Simulation summary

As1 Cd2 Ge2 P3 [C2, No. 5], Te(As), substitution level 1/4 by r2SCAN meta-GGA => lattice parameter a 12.43 Å, b-axis lattice constant 5.826 Å, c lattice constant 5.886 Å, average nearest-neighbor distance at the 4-coordinate dopant site 2.769 Å, relative change in volume per atom 2.601 %
HfTa3Si2 (hafnium tantalum silicide) [Fmm2, No. 42] by r2SCAN meta-GGA => lattice parameter a 5.085 Å, b-axis lattice constant 8.896 Å, c lattice constant 8.771 Å
Pd-Ni compound Pd3Ni2 [C2/c, No. 15], Vac(Pd)^{0} (next to 6 Ni and 6 Pd), supercell of 30 atoms by GGA-PBEsol => electronic DOS in a window of about ±0.4 eV centered on the Fermi energy 1.485 states/eV per atom, spin polarisation in the vicinity of the Fermi level -53.76 %, net spin magnetisation per cell 14.9 Bohr magnetons, highest spin moment of any atom 0.881 Bohr magnetons
TaSi2 (tantalum silicide) [P3112, No. 151] by DFT-LDA => electronic DOS in a window of about ±0.4 eV centered on the Fermi energy 0.302 states/eV per atom
LaFe2Si [R-3m], (11-20) surface, 4.0 Å film by HSE06 hybrid DFT => total magnetic moment per atom 1.3 μB/atom
Sr-Mg compound SrMg5 [P6/mmm, No. 191], Pb(Mg) (6-fold site), 6.67% Pb doping by SCAN => electronic DOS in a window of about ±0.4 eV centered on the Fermi energy 0.480 states/eV per atom
HfNbSnS6 (hafnium niobium tin sulfide) [P312, No. 149], isolated sheet, number of layers: 2 by rev-vdW-DF2 => electronic DOS in a window of about ±0.2 eV centered on the Fermi energy 0.245 states/eV per atom
Hf-Zr-Co-Zn compound Hf3ZrCo4Zn4 [Cm, No. 8] by r2SCAN meta-GGA => electronic DOS in a window of about ±0.4 eV centered on the Fermi energy 0.530 states/eV per atom, mixing enthalpy with respect to Cmcm ZrCoZn and Cmcm HfCoZn 0.857 meV/atom
Mg1 S5 Te1 Zn5 [P3m1, No. 156], S(Te)^{0}, supercell of 48 atoms by HSE06 hybrid DFT => theoretical width of the largest electronic gap close to E_F 1.615 eV, theoretical gap between the highest occupied and lowest unoccupied levels 1.615 eV
antiperovskite Na3TeH by PBEsol+D3(BJ) => Voigt–Reuss–Hill shear modulus 22.73 GPa, Hill-averaged Young's modulus 54.08 GPa, C11 57.50 GPa, C12 14.77 GPa, C44 23.69 GPa, Poisson's ratio (Voigt–Reuss–Hill average) 0.189
Pt1 S3 Se7 Sn4 [Cm, No. 8], isolated sheet, number of layers: 2 by rVV10 (remark: doubtful) => conduction band minimum below the vacuum level 5.5 eV
TaMoTe4 (tantalum molybdenum telluride) [Pmn21, No. 31], isolated sheet, layer number N = 1 by r²SCAN+D3(BJ) => cleaving energy 0.5 J/m2
HgZn2S3 (mercury zinc sulfide) [R3m, No. 160], (11-20)-oriented surface, d_slab = 5.8 Å by HSEsol => ionization energy 6.7 eV
Ba2ZnS3 (barium zinc sulfide) [Pnma, No. 62], Vac(S)^{0} (site 2 of 3), supercell of 48 atoms by HSE06 hybrid DFT => theoretical width of the largest electronic gap close to E_F 1.450 eV, theoretical gap between the highest occupied and lowest unoccupied levels 0.634 eV; vs experiment: undoped Ba2ZnS3 (Pnma): band gap 3.18 eV (powder, optical absorption spectrum)
Cu3AsTe4 [Pmn21], (110) surface, 10.9 Å film by HISS => work function φ 5.8 eV
Sr2MgBi2 [Cmc21], (100) surface, 9.7 Å film by HSE06 hybrid DFT => nearest-neighbor distance averaged over all atoms 3.052 Å, vertical distance between the film's topmost and bottommost nuclei 7.831 Å, shortest interatomic distance 2.849 Å
LiNbIrAl [F-43m], (110) surface, 6.5 Å film by vdW-DF-C09 (remark: doubtful: it includes the strain energy of another functional's geometry) => surface energy σ 2.6 J/m2
Cs1 La1 S1 Te1 [P1, No. 1] by N12-SX (remark: doubtful: it includes the strain energy of another functional's geometry) => mixing enthalpy with respect to R-3m CsLaS2 and R-3m CsLaTe2 26.90 meV/atom
C2 Cu1 N1 Zr4(11-20) surface [R-3m, No. 166], d_slab = 6.6 Å by HSE06 hybrid DFT => electronic DOS in a window of about ±0.2 eV centered on the Fermi energy 0.355 states/eV per atom
LiFeTi2O6 (lithium iron titanium oxide) [R3, No. 146] by r2SCAN meta-GGA (remark: not the ground state) => formation enthalpy -2.8 eV/atom
C1 Ca1 La2 Sn1 [P2/m, No. 10], Si(Sn), substitution level 1/6 by r2SCAN meta-GGA => lattice parameter a 5.028 Å, b-axis lattice constant 5.193 Å, c lattice constant 5.201 Å, average nearest-neighbor distance at the 12-coordinate dopant site 3.619 Å, relative change in volume per atom -0.903 %
NbO [Pm-3m], P substituting for O, 8.33% P by OFR2 => electronic DOS in a window of about ±0.4 eV centered on the Fermi energy 0.383 states/eV per atom
C5 Si3 Ti1 W1 [P3m1, No. 156], Vac(C)^{0} (next to 1 Si and 3 Ti), supercell of 40 atoms by r2SCAN meta-GGA => average outward relaxation of the first-neighbor shell around the defect -0.092 Å, max. displacement of host atoms 0.204 Å
zircon-type ScVO4 [I41/amd, No. 141], Na(V), substitution level 1/8 by r2SCAN meta-GGA => net spin magnetisation per cell 4 Bohr magnetons, highest spin moment of any atom 0.732 Bohr magnetons
Sr3Pd2As3 (strontium palladium arsenide) [P21/m, No. 11], Vac(Sr)^{0} (9-fold site), supercell of 32 atoms by r2SCAN meta-GGA => electronic DOS in a window of about ±0.4 eV centered on the Fermi energy 0.436 states/eV per atom
Pt2 S1 Se2 Te1 [Pm, No. 6], P(Te) (site 2 of 2), substitution level 1/4 by r2SCAN meta-GGA (remark: doubtful: it includes the strain energy of another functional's geometry) => substitution energy 0.3 eV
MgAgCl3 (magnesium silver chloride) [P21/m, No. 11] by r2SCAN meta-GGA (remark: doubtful: it includes the strain energy of another functional's geometry) => formation enthalpy -1.5 eV/atom
ScZnSn [Pnma], (100) surface, 13.3 Å film by DFT-LDA => electronic DOS in a window of about ±0.2 eV centered on the Fermi energy 0.572 states/eV per atom
Cd4Zn3S7 (cadmium zinc sulfide) [Imm2, No. 44] by PET-MAD-S 1.6 (machine-learned potential) => Voigt–Reuss–Hill shear modulus 21.54 GPa, Hill-averaged Young's modulus 58.25 GPa, Poisson's ratio (Voigt–Reuss–Hill average) 0.352
Ti-Pd-Al compound TiPd4Al3 [R-3m, No. 166], (11-20)-oriented surface, d_slab = 8.7 Å by MACE-MPA-0 (machine-learned potential) => surface energy σ 1.2 J/m2
SrPdGe3 [I4mm], Au substituting for Pd, 1 in 5 by r²SCAN+SOC => electronic DOS in a window of about ±0.4 eV centered on the Fermi energy 0.307 states/eV per atom
As1 Cu1 O1 Sr2 [P21/m, No. 11] by HSE06 hybrid DFT => average volume per atom 21 Å³/atom